Within WC, tetragonal Cd2SeTe [P-4m2, No. 115] is found to have a calculated smallest direct gap of 0.393 eV.

tetragonal tungsten molybdenum oxide (WMoO6) [P4/nmm, No. 129] (+0.5% (110) biaxial strain) was studied in GGA-PBEsol (remark: doubtful), where its calculated smallest direct gap equals 0.260 eV.

Within GGA-PBEsol, a nanosheet of GeBrI (in-plane εxx = εyy = +0.5%) is found to have a calculated smallest direct gap of 2.691 eV.

tetragonal hafnium titanium oxide (HfTiO4) [P-4m2, No. 115] was studied in GW (G0W0 from PBE), where its calculated smallest direct gap equals 4.029 eV.

cubic NbYCaBaO6 [F-43m, No. 216] was studied in GGA-PBE, where its calculated smallest direct gap equals 2.972 eV.

Measurements on In0.5Ga0.5N (alloy, wurtzite, P63mc) find a band gap of 1.75 eV (film, 295 K, optical absorption). trigonal indium gallium nitride (InGaN2) [P3m1, No. 156] (uniaxially strained by -1.5% along [1-100]) was studied in vdW-DF-cx, where its calculated smallest direct gap equals 0.161 eV.

LiScF4 [R-3m] was studied in GGA-PBE, where its calculated smallest direct gap equals 5.886 eV.

rhombohedral Ge3Si3N8 [R3, No. 146] was studied in GGA-PBE, where its calculated smallest direct gap equals 2.911 eV.

Within r²SCAN, monoclinic magnesium mercury sulfide (MgHg3S4) [Pm, No. 6] is found to have a calculated smallest direct gap of 0.604 eV.

Within LAK, monoclinic Mg5PbS3Se3 [Cm, No. 8] is found to have a calculated smallest direct gap of 2.911 eV.

As measured, SiO2 (P42/mnm) has an optical gap of 8.75 eV (single crystal, 290 K, optical absorption threshold). tetragonal SiO2 [I41/amd, No. 141] was studied in HSE06+D3(BJ), where its calculated smallest direct gap equals 8.957 eV.

Within r²SCAN, H2SO3 [P1] (on the lattice of H2SeO3) is found to have a calculated smallest direct gap of 5.984 eV.

Within HSE06@PBE, monoclinic gallium aluminum phosphide (Ga4AlP5) [Cm, No. 8] (ε_biax = +2% in the (001) plane, all other strains zero) is found to have a calculated smallest direct gap of 2.231 eV.

rhombohedral yttrium scandium oxide (Y3ScO6) [R3, No. 146] was studied in HSE, where its calculated smallest direct gap equals 6.309 eV.

A nanosheet of copper iodide (CuI) was studied in GGA-PBE, where its calculated smallest direct gap equals 2.062 eV.

orthorhombic sodium lanthanum titanium oxide (NaLaTi2O6) [Amm2, No. 38] was studied in r²SCAN, where its calculated smallest direct gap equals 3.017 eV.

trigonal Ba2NF [P-3m1, No. 164] (+4.5% (0001) biaxial strain) was studied in GLLB-SC, where its calculated smallest direct gap equals 3.519 eV.

Within LDA, monoclinic indium scandium aluminum nitride (In2ScAlN4) [Pm, No. 6] is found to have a calculated smallest direct gap of 1.141 eV.

Within GGA-PBE, orthorhombic SiTeO4 [Cmmm, No. 65] is found to have a calculated smallest direct gap of 0.939 eV.

Within HSE06@PBE, monoclinic tungsten molybdenum telluride (WMoTe4) [Cm, No. 8] (uniaxially strained by +1.6% along [010]) is found to have a calculated smallest direct gap of 1.491 eV.

Within GGA-PBE, orthorhombic gold scandium tin oxide (AuScSn2O6) [Pmm2, No. 25] (7.5 GPa) is found to have a calculated smallest direct gap of 0.715 eV.

Within GW (G0W0 from PBE), tetragonal SrK2H2Br2 [P4/mmm, No. 123] is found to have a calculated smallest direct gap of 5.505 eV.

Within GW (G0W0 from PBE), cubic ZrNF [F-43m, No. 216] (+1% strain along the [001] axis, no transverse cell relaxation) is found to have a calculated smallest direct gap of 4.896 eV.

In the lab, MgSe (zincblende, F-43m) shows a band gap of 4.0 eV. Within HSE06@PBE, wurtzite MgSe is found to have a calculated smallest direct gap of 3.437 eV.